Calculated properties

Bi₂O₂Se (C2/c, #15); PBEsol; volume per atom: 19.3 Å3/atom [expt.: Bi2O2Se (I4/mmm): volume 18.49 Å³/atom (diffraction)]
MgCdZn8Te10 (P1), neutral Te vacancy (site 7 of 10), 40-atom cell; r2SCAN+D4; calculated largest spacing between adjacent energy levels near the Fermi level: 1.627 eV; calculated energy gap between occupied and unoccupied states: 1.627 eV
wadsleyite (Mg2SiO4) (Imma), Mo substituting for Mg (site 2 of 3), 1 in 16; r2SCAN+rVV10 (remark: doubtful: differences from other cells or methods may come from unequal k-meshes, smearings or other settings); maximum local spin moment: 1.258 μ_B
Al₅Co₂Rh₂Ru (P2/m, #10); PBEsol; N(E) within ~0.4 eV of E_F: 0.291 states/eV per atom; enthalpy of mixing ΔH_mix from the P2/m end members Ru₃Co₂Al₅ and Rh₃Co₂Al₅: -21.59 meV/atom
Hf3N4 (C2/m), (001) surface, 10.8 Å film; HSEsol; calculated bandgap energy: 2.63 eV [expt.: bulk Hf3N4 (cubic Th3P4 type, I-43d): band gap 1.8 eV (nearly direct; spectroscopy combined with theory, soft X-ray spectroscopy)]
TaZr₃S₈ (R3̄m, #166), neutral S interstitial (Sᵢ), supercell size: 24 atoms, reference: pure elements; rVV10; formation enthalpy: 1.00 eV
Cs2OsCl5Br (I4mm), (100) surface, 14.6 Å film; HSE06; maximum local spin moment: 1.423 μ_B
Ir₆Ta₇ (R3̄m, #166); r²SCAN; calculated bandgap energy: 0.00 eV